compound & functional & calculated band gap by G0W0 [eV] & width of the top group of valence bands by G0W0 [eV] & calculated excess of G0W0's gap over the width of the top valence bands [eV] & experiment \\
\hline
delafossite CuNbN₂ & G0W0 for the filled bands (from r2SCAN, with r2SCAN's spin-orbit coupling) & 0.42 & 7.59 & -7.17 & optical gap 1.3 eV (optical absorption onset) \\